Calculated properties

[r2SCAN+rVV10] KCuThS3 (Cmcm): compression modulus = 38 GPa
[DFT (r2SCAN)] orthorhombic GeRuO4 (No. 65): compression modulus = 262 GPa
[DFT (r2SCAN)] tetragonal HfTaCo2SnBi (No. 115): compression modulus = 156 GPa
[DFT (PBEsol)] triclinic Sr2Se7O16 (No. 1): compression modulus = 11 GPa
[DFT (r2SCAN)] LiMg2InSb4 (Pc): compression modulus = 36 GPa
[DFT (r2SCAN)] trigonal LiSc7B8O4 (No. 164): compression modulus = 169 GPa
[DFT (r2SCAN)] tetragonal Ti2TaVC4 (No. 119): compression modulus = 295 GPa
[r2SCAN+rVV10] orthorhombic GaAl4P5 (No. 36): compression modulus = 91 GPa
[r2SCAN+U] Y2CrTaO7 (Imma): compression modulus = 195 GPa
[DFT (r2SCAN)] hexagonal HfAl3C3 (No. 194): compression modulus = 198 GPa
[r2SCAN+rVV10] rhombohedral NaSnCl3 (No. 161): compression modulus = 12 GPa
[DFT (r2SCAN)] HgSb2 (Pna21): compression modulus = 36 GPa
[DFT (r2SCAN)] ZrGe (Cmcm): compression modulus = 131 GPa
[DFT (r2SCAN)] PbLaY3Ge3O13 (P63): compression modulus = 127 GPa
[DFT (r2SCAN)] monoclinic Se2S (No. 14): compression modulus = 12 GPa
[r2SCAN+rVV10] CuPt-ordered In2AsP: compression modulus = 65 GPa
[r2SCAN+U] orthorhombic Mn2Ti3GeO12 (No. 65): compression modulus = 240 GPa
[DFT (r2SCAN)] orthorhombic ZrW2N4 (No. 58): compression modulus = 274 GPa
[DFT (r2SCAN)] trigonal SrAl2GeO6 (No. 149): compression modulus = 124 GPa
[r2SCAN+rVV10] rhombohedral Ba3La2Ge2Se4 (No. 160): compression modulus = 52 GPa
[DFT (r2SCAN)] NaCaMgSbTe (P3m1): compression modulus = 36 GPa
[r2SCAN+U] monoclinic CaMnSi2O6 (No. 15): compression modulus = 107 GPa; vs experiment: bulk modulus 97.3 GPa (single crystal, high-pressure single-crystal X-ray diffraction)
[r2SCAN+rVV10] LiGaTe2 (Pna21): compression modulus = 31 GPa
[DFT (r2SCAN)] tetragonal Ti2TaGaH (No. 123): compression modulus = 151 GPa